Calculated properties

Formula  Symmetry  Theory  Electronic permittivity by r2SCAN  experiment
WSi₂N₄  R3m  r2SCAN  6.49  -
Li3NbO4  I-43m  r2SCAN  3.70  -
RbCO₂Cl  C2/m  r2SCAN  1.92  -
IrPS  P2₁3  r2SCAN  12.96  -
SrCa₂N₂  P3̄m1  r2SCAN  5.50  -
CsAg₃S₂  P3̄m1  r2SCAN  4.71  -
YZnON  P3m1  r2SCAN  5.43  -
ordered Ga₀.₅Al₀.₅Cl₂  P4/n  r2SCAN  3.04  -
Cs₂TeO₄  P4₁22  r2SCAN  2.94  -
BaTiO₃  R3m  r2SCAN  2.54  BaTiO3 (tetragonal perovskite, P4mm): electronic permittivity = 5.3 (single crystal, ellipsometry)
BeScON  P3m1  r2SCAN  5.22  -
NaPbSeBr  P4/nmm  r2SCAN  8.29  -